First-principles data

- SnGeSTe (R3m): DFT-r2SCAN atomic volume 27 Å3/atom
- PdZnO₂ (R-3m, no. 166): DFT-r2SCAN atomic volume 12 Å3/atom
- HfO2 (Pmn21): DFT-HSE06 atomic volume 11 Å3/atom; vs measured: HfO2 (P21/c): volume 11.53 Å³/atom (diffraction)
- Ga₄AsPSb₂ (C2/m, no. 12), 1/1 superlattice: MACE-MPA-0 (machine-learned potential) atomic volume 21 Å3/atom
- 2H-CuGaO2 (P63/mmc): DFT-HSE06 atomic volume 11 Å3/atom; vs measured: CuGaO2 (R-3m): volume 11.32 Å³/atom (diffraction)
- SiGeS4 (I-4), 1 + 1 superlattice: optB88-vdW (remark: doubtful: it relaxed to a cell whose proportions differ from the given one's by over 8%) atomic volume 23 Å3/atom
- FeAuGa₂ (Pmma, no. 51): PET-OMat-S (machine-learned potential) atomic volume 15 Å3/atom
- Sr₂Mg₄CuAu (C2/m, no. 12), 2/2 superlattice: PET-MAD-S 1.6 (machine-learned potential) atomic volume 26 Å3/atom
- Zn₂SSe (I-42d, no. 122): DFT-r2SCAN atomic volume 21 Å3/atom
- Sc₂Cu₄Al₃Ga₃ (P6/mmm, no. 191), 2/2 superlattice: PET-OMAD-S (machine-learned potential) atomic volume 15 Å3/atom
- hcp copper (P6₃/mmc, no. 194): CHGNet 0.3.0 (machine-learned potential) atomic volume 12 Å3/atom; vs measured: Cu (Fm-3m): volume 11.79 Å³/atom (293 K, diffraction)
- Ag2Sb2TeSe (Pmc21), 1 + 1 superlattice: DFT-r2SCAN atomic volume 31 Å3/atom